First-principles data

- Na2LiMgB6C6 [P312]: DFT (PBEsol) calculated energy gap 0.00 eV
- Be6GeO8 [No. 121]: hybrid DFT (HSE06) calculated energy gap 6.88 eV
- ZnPtS2 [No. 131]: G0W0 with spin-orbit coupling calculated energy gap 1.74 eV
- silicon nitride [No. 12]: hybrid DFT (HSE06) calculated energy gap 5.10 eV [expt.: Si3N4 (amorphous): band gap = 5.0 eV (stoichiometric)]
- RbLaIn4I8 [No. 58]: DD-RSH-CAM with spin-orbit coupling calculated energy gap 2.71 eV
- TlLaTeSe [No. 216]: DFT (r2SCAN) calculated energy gap 1.74 eV
- MgGa6SiO12 [No. 148]: hybrid DFT (HSE06) calculated energy gap 4.72 eV
- MgAl2Ti3O10 [No. 2]: hybrid DFT (HSE06) calculated energy gap 4.32 eV
- silicon carbide [No. 164]: hybrid DFT (HSE06) calculated energy gap 2.04 eV [expt.: SiC (6H, P63mc): band gap = 3.0 eV (300 K, indirect)]
- Sc3HfN4 [I4/mmm]: DFT (r2SCAN) calculated energy gap 0.00 eV
- zinc metagermanate ilmenite: hybrid DFT (HSE06) calculated energy gap 4.42 eV
- BaAu2SiS4 [No. 20]: r2SCANh calculated energy gap 1.95 eV
- Fe2IrB [No. 82]: DFT (r2SCAN) calculated energy gap 0.00 eV
- wurtzite beryllium oxide [No. 186]: hybrid DFT (HSE06) calculated energy gap 9.57 eV [expt.: band gap = 10.5 eV]
- Sc2N4Te [Fd-3m]: DFT (r2SCAN) calculated energy gap 0.00 eV
- WMoSe2S2 [No. 51]: HSE06+D3 calculated energy gap 1.11 eV [expt.: WMoSe2S2 (alloy, P63/mmc): optical gap = 1.74 eV (nanostructure, UV-Vis absorbance)]
- CsCuO2 [Cmcm]: r2SCAN+U calculated energy gap 1.55 eV
- Fe4Ga11Ge [P2/m]: DFT (r2SCAN) calculated energy gap 0.00 eV
- Lu2Pt2BiSb [I-42d]: r2SCAN+rVV10 calculated energy gap 0.00 eV
- HoCu3CrTi3O12 [No. 148]: r2SCAN+U (remark: 4f levels left out) calculated energy gap 1.17 eV
- ordered GaSb0.75As0.25 [No. 215]: HSE06 with spin-orbit coupling calculated energy gap 0.25 eV [expt.: GaSb0.75As0.25 (alloy, F-43m): band gap = 0.68 eV (polycrystal, 300 K, optical)]
- Er2O2(SO4) [No. 15]: hybrid DFT (HSE06) (remark: 4f levels left out) calculated energy gap 7.20 eV
- rock-salt tin monosulfide [No. 225]: hybrid DFT (HSE06) (remark: without spin-orbit coupling) calculated energy gap 0.00 eV [expt.: SnS (Pnma): band gap = 1.06 eV (single crystal, 300 K, indirect, XPS and IPES)]
- Zr2CN [No. 141]: DFT (r2SCAN) calculated energy gap 0.00 eV
- LuBi3O6 [No. 14]: hybrid DFT (HSE06) calculated energy gap 3.42 eV
- PtGaSnIrS2 [P21]: hybrid DFT (HSE06) calculated energy gap 0.91 eV
- orthorhombic MgSiN2 [Pna21]: r2SCANh calculated energy gap 5.56 eV [expt.: band gap = 5.6 eV (wurtzite-type superstructure, orthorhombic, powder, X-ray absorption and emission spectroscopy)]
- aluminum sulfide [No. 36]: hybrid DFT (HSE06) calculated energy gap 4.56 eV [expt.: Al2S3 (wurtzite): band gap = 4.1 eV (298 K)]
- PtAg4H [No. 166]: r2SCAN+D4 calculated energy gap 0.00 eV
- PdPtSi [No. 189]: DFT (r2SCAN) calculated energy gap 0.00 eV
- MgGeTeO6 [No. 149]: DFT (r2SCAN) calculated energy gap 1.31 eV
- FeNiAl2 [No. 47]: DFT (r2SCAN) calculated energy gap 0.00 eV